Simulation summary

We ran PBEsol on tetragonal NaCuS [P4/nmm] (ε_biax = +2% in the (001) plane) and found that its unit-cell parameter a is 3.940 Å, its lattice parameter c is 6.479 Å, its density is 3.917 g/cm³, its average nearest-neighbor distance is 2.562 Å, its shortest S–neighbor distance in the first coordination shell is 2.415 Å and its first-shell S bond distance (max.) is 2.415 Å.

We ran PBEsol on Ba2Hf2P3Br3 [P-6m2] and found that its unit-cell parameter a is 6.921 Å, its lattice parameter c is 6.351 Å, its density is 6.078 g/cm³ and its average nearest-neighbor distance is 2.790 Å.

We ran PBE on tetragonal CaMnO2 [I41/amd] and found that its unit-cell parameter a is 6.545 Å, its lattice parameter c is 9.288 Å, its density is 4.241 g/cm³ and its average nearest-neighbor distance is 2.290 Å.

When tetragonal ZrTiN2 [P4/mmm] (external pressure of 6 GPa) is calculated with PBEsol, the unit-cell parameter a is 3.101 Å, the lattice parameter c is 4.364 Å, the density is 6.613 g/cm³, the average nearest-neighbor distance is 2.182 Å, the shortest Zr–neighbor distance in the first coordination shell is 2.182 Å and the first-shell Zr bond distance (max.) is 2.192 Å.

When monoclinic Y3CoSi3 [C2/m] is calculated with PBE, the unit-cell parameter a is 10.50 Å, the lattice parameter b is 4.170 Å, the lattice parameter c is 13.48 Å and the cell angle beta (conventional cell) is 111.1 °.

When rhombohedral NiPt [R-3m] is calculated with LDA, the unit-cell parameter a is 2.664 Å, the lattice parameter c is 12.44 Å, the density is 16.54 g/cm³, the average nearest-neighbor distance is 2.581 Å and the minimum Pt–neighbor distance d_min is 2.581 Å.

We ran r2SCAN on trigonal Ag2CuSn [P3m1] (external pressure of 10 GPa) and found that its unit-cell parameter a is 2.961 Å, its lattice parameter c is 8.704 Å, its density is 9.997 g/cm³, its average nearest-neighbor distance is 2.683 Å, its shortest Sn–neighbor distance in the first coordination shell is 2.687 Å and its first-shell Sn bond distance (max.) is 2.961 Å.

When orthorhombic In2GaPAs2 [Immm] (external pressure of 4 GPa) is calculated with PBEsol, the unit-cell parameter a is 3.798 Å, the lattice parameter b is 5.436 Å, the lattice parameter c is 11.45 Å, the density is 6.746 g/cm³, the average nearest-neighbor distance is 2.632 Å and the shortest In–neighbor distance in the first coordination shell is 2.656 Å.

When tetragonal Ca3BiTaO7 [I4mm] is calculated with PBE+D3(BJ), the unit-cell parameter a is 3.861 Å, the lattice parameter c is 26.02 Å, the density is 5.327 g/cm³, the average nearest-neighbor distance is 2.102 Å, the shortest Ta–neighbor distance in the first coordination shell is 1.926 Å and the first-shell Ta bond distance (max.) is 2.079 Å.

We ran PBE on rhombohedral Ga2PSb [R3m] (ε_biax = -3.6% in the (11-20) plane) and found that its unit-cell parameter a is 4.063 Å, its lattice parameter c is 39.22 Å, its density is 5.043 g/cm³, its average nearest-neighbor distance is 2.430 Å, its shortest Ga–neighbor distance in the first coordination shell is 2.328 Å and its first-shell Ga bond distance (max.) is 2.619 Å.

In experiments on PbS (Fm-3m), a = 5.936 Å (cubic, 299 K) and the density is 7.5 g/cm³ (cubic). We ran PBEsol on galena (PbS) [Fm-3m] and found that its unit-cell parameter a is 5.903 Å, its density is 7.727 g/cm³ and its average nearest-neighbor distance is 2.951 Å.

As measured, MnV2O6 (C2/m) has a = 9.301, b = 3.532, c = 6.752 Å (powder XRD, on the paper's own axes). When brannerite-type MnV2O6 is calculated with PBEsol, the unit-cell parameter a is 9.267 Å, the lattice parameter b is 3.496 Å, the lattice parameter c is 6.560 Å, the density is 4.314 g/cm³, the average nearest-neighbor distance is 1.762 Å and the cell angle beta (conventional cell) is 113.7 °.